Calculated properties

BaMn$_{2}$Sb$_{2}$O$_{7}$ (space group C2) by PBE+U → largest spin moment on one atom 3.800 μB
K$_{6}$ZnS$_{4}$ (space group P6$_{3}$mc), -1.5% uniaxial strain parallel to [11-20] by GGA-PBEsol → lattice constant a 9.700 Å, lattice constant c 7.613 Å, density 2.315 g/cm³, mean distance to the nearest neighbour 2.787 Å, shortest distance from Zn to its first shell of neighbours 2.389 Å, longest distance from Zn to its first shell of neighbours 2.405 Å; vs experimental value: unstrained K6ZnS4 (P63mc): a = 9.779, c = 7.623 Å (powder X-ray diffraction)
ZrTiTa$_{2}$Si$_{2}$ (space group Amm2), at 6 GPa by LDA → density of states within about 0.2 eV of the Fermi level 0.839 states/eV per atom
RbTlBr4 (space group P21/c) by WC (remark: doubtful: it includes the strain energy of another functional's geometry) → energy of formation -1.0 eV/atom